| Formula | Symmetry | Case | experimental value | Method | Result |
|---|---|---|---|---|---|
| Hg3Bi2S2Cl8 | C2/m, no. 12 | -2% biaxial strain in the (001) plane | unstrained Hg3Bi2S2Cl8 (C2/m): band gap = 3.26 eV (optical measurement) | LDA | calculated minimum direct energy gap 2.878 eV |
| Ni2CuZn3 | P4/mmm | - | - | PBEsol | average volume per atom 11.8 Å^3/atom |